Compound & Symmetry & Case & Method & Remark & Theoretical bandgap [eV] & experiment \\
\hline
KCa2InBr6 & R3, No. 146 & at the lattice parameters of KSr2InBr6 & rMS-RPBEl & - & 4.31 & - \\
manganese disulfide & R-3m, No. 166 & - & DFT-r2SCAN & - & 0.18 & MnS2 (Pa-3): band gap 2.0 eV (approximate value quoted from Zhou et al.) \\
Sr3BPO3 & P63/mmc & on the lattice of Ba3BPO3 & PBEsol+D3(BJ) & - & 1.71 & - \\
TeSe3O8 & Ama2, No. 40 & -3% uniaxial strain parallel to [010] & SCAN+rVV10 & - & 3.34 & - \\
hexagonal diamond silicon & P63/mmc, No. 194 & +0.5% uniaxial strain parallel to [0001] & HSE12 & - & 1.25 & unstrained Si (4-layer polytype, P63/mmc): band gap 1.2 eV (optical transmission) \\
YScCdAg & P4mm, No. 99 & - & DFT-r2SCAN & - & 0.00 & - \\
SrPtTeO6 & P312, No. 149 & biaxial ε∥ = -1.5%, (0001) plane & r2SCANh+SOC & - & 3.73 & - \\
MgLa2GeO6 & R-3 & +3% uniaxial strain along [11-20], other dimensions held & DFT-HSE06 & - & 5.91 & - \\
nickel tungstate & P-1, No. 2 & - & DFT-HSE06 & not the ground state & 3.61 & NiWO4 (wolframite, P2/c): band gap 2.97 eV \\
HgZn3Se4 & R3m, No. 160 & - & DFT (LDA) & doubtful: the gap is so narrow that the bands may be crossed or inverted & 0.13 & - \\
Cd2SSe & I-42d & - & r2SCAN+rVV10 & - & 1.24 & - \\
CdInGaSe2Te2 & C2, No. 5 & at 1 gigapascals & DFT-HSE06 & - & 1.82 & - \\
TiNbAl & P63/mmc, No. 194 & - & rev-vdW-DF2 & - & 0.00 & - \\
MnC2 & P6/mmm, No. 191 & at the lattice parameters of MnB2 & DFT-HSE06 & - & 0.00 & - \\
ReMo2S3Se2Te & Cm, No. 8 & - & optB88-vdW & - & 0.00 & - \\
Zn2Sn3O8 & C2/m, No. 12 & - & DFT-PBEsol & - & 1.42 & - \\
SrSn & Cmcm, No. 63 & - & DFT-HSE06 & - & 0.00 & - \\
CdSiN2 & I-42d, No. 122 & - & DFT-HSE06 & - & 3.03 & - \\
Na2LiInBr2Cl4 & P1, No. 1 & -1.6% uniaxial strain parallel to [100] & DFT-HSE06 & - & 4.65 & - \\
wurtzite zinc telluride & P63mc, No. 186 & +1.5% uniaxial deformation along [11-20], cell otherwise fixed & DFT-HSE06 & - & 2.16 & ZnTe (P63mc): band gap 2.3 eV (nanostructure, micro-photoluminescence of single nanowires at room temperature) \\
Hg3S2Se & P63mc, No. 186 & - & DFT-PBEsol & - & 0.00 & - \\
AsTeCl & P63mc, No. 186 & at the lattice parameters of AsSeCl & LC-ωPBE & - & 5.08 & - \\
Fe2Ga2S5 & P-3m1, No. 164 & +1.2% uniaxial strain parallel to [11-20] & PBEsol+SOC & not the ground state & 0.00 & - \\
Cs2GeP2 & Ibam, No. 72 & biaxial ε∥ = -3.6%, (100) plane & HSEsol+SOC & - & 1.83 & - \\